First-principles data

Task: estimate the r2SCAN meta-GGA result for Ru$_{2}$MoW$_{3}$ [P4/mmm] (fixed Nb$_{3}$MoRu$_{2}$ cell).
Answer: mean distance to the nearest neighbour 2.724 Å and mean distance from the W site to its first shell of neighbours 2.897 Å

Task: estimate the DFT (PBEsol) result for In$_{5}$Al$_{7}$Ru$_{4}$ [Cm].
Answer: shear modulus (Hill average) 62.68 GPa, Young's modulus (Hill average) 157.2 GPa, highest zone-centre vibration of the computed cell 387.7 cm⁻¹, energy of mixing from RuIn3 and RuAl3 in the P42/mnm structure 36.32 meV/atom, Poisson's ratio (Hill average) 0.254 and longitudinal speed of sound in a polycrystal 5.442 km/s

Q: What does HSE06 hybrid DFT give for Fe$_{4}$SbAs [Imma] (remark: doubtful)?
A: The volume is 16 Å³ per atom.

Q: What does optPBE-vdW give for Cu$_{2}$Ni [I4/mmm] (uniaxially strained by -1.6% along [110]) (remark: without LO-TO splitting)?
A: The highest zone-center phonon is 238 cm⁻¹.

Task: estimate the r2SCAN meta-GGA result for FeB-type hafnium monosilicide [Pnma] ((100) in-plane biaxial strain of +1%).
Answer: longest distance from Si to its first shell of neighbours 2.874 Å and strain normal to the (100) plane -0.778 %

Q: What does HISS give for CuCo$_{2}$W [I4/mmm] (fixed WRh$_{2}$Cu cell)?
A: The magnetic moment is 0.9 μB per atom.

Task: estimate the AK13 result for In$_{2}$S$_{2}$Se [I4$_{1}$md].
Answer: electron effective mass 0.63 electron masses

Task: estimate the SCAN result for YRbTe$_{2}$ [P-3m1].
Answer: calculated smallest direct gap 2.091 eV

Task: estimate the HSE06 hybrid DFT result for RhNiSi4 [R-3m].
Answer: calculated band gap 0.0 eV

Q: What does r2SCAN meta-GGA give for BiAlZn$_{2}$O$_{6}$ [R3]?
A: The static dielectric constant is 16.

Q: What does HSE06 hybrid DFT give for TaWGe$_{2}$Si$_{2}$ [Amm2] (remark: doubtful: it includes the strain energy of another functional's geometry)?
A: The formation energy is -0.2 eV per atom.

Task: estimate the HSE06+D3(BJ) result for WSSe [P3m1].
Answer: calculated band gap 1.2 eV
Measurements on WSSe (P3m1) find an optical gap of 1.84 eV (film, 1 layer, photoluminescence band centre).

Task: estimate the MACE-MPA-0 (machine-learned potential) result for GaIn$_{2}$Al$_{2}$N$_{5}$ [R-3m].
Answer: formation energy -0.3 eV per atom

Task: estimate the rev-vdW-DF2 result for Al$_{2}$W$_{2}$S$_{7}$O [Imm2] (remark: doubtful: it includes the strain energy of another functional's geometry).
Answer: formation energy -0.9 eV per atom

Task: estimate the HISS result for Cd$_{3}$MgS$_{4}$ [R3m] ((10-10) in-plane biaxial strain of -4.5%).
Answer: volume 23 Å³ per atom

Q: What does r2SCAN meta-GGA give for Zr$_{3}$HfC$_{4}$ [Cm] (fixed HfZr$_{3}$B$_{4}$ cell)?
A: The density of states within about 0.2 eV of the Fermi level is 0.140 states/eV per atom.

Q: What does HSE06 hybrid DFT give for Ru$_{3}$Pd$_{3}$Ta$_{2}$Si$_{4}$ [I4/mmm]?
A: The density of states within about 0.4 eV of the Fermi level is 0.489 states/eV per atom and the energy of mixing from TaRu3Si2 and TaPd3Si2 in the P4/mmm structure is 69.68 meV/atom.

Task: estimate the optB86b-vdW result for Al$_{3}$In$_{4}$PAs$_{6}$ [R3m] (remark: doubtful: it includes the strain energy of another functional's geometry).
Answer: formation energy -0.3 eV per atom

Q: What does DFT (PBEsol) give for Ga$_{2}$SrBa$_{2}$O$_{6}$ [C2/m] (remark: without LO-TO splitting)?
A: The highest zone-center phonon is 736 cm⁻¹.

Task: estimate the EAM (force field) result for CuAl$_{2}$W [P4/mmm] (remark: doubtful: it relaxed to a cell whose proportions differ from the given one's by over 8%).
Answer: shear modulus (Hill average) 28.18 GPa, Young's modulus (Hill average) 77.69 GPa, elastic constant C11 200.8 GPa, elastic constant C12 52.65 GPa, elastic constant C13 79.05 GPa and elastic constant C33 141.3 GPa

Task: estimate the rSCAN result for Sc2Se2Te [Immm] (remark: doubtful: it includes the strain energy of another functional's geometry).
Answer: formation energy -1.8 eV per atom

Task: estimate the DFT (PBEsol) result for Th3As4 [R-3m].
Answer: volume 26 Å³ per atom

Task: estimate the DFT (PBEsol) result for AlInBa$_{2}$O$_{5}$ [Imma] (remark: without LO-TO splitting).
Answer: highest zone-center phonon 807 cm⁻¹

Q: What does SCAN+rVV10 give for TaTiNb4Si4 [P4/m]?
A: The volume is 15 Å³ per atom.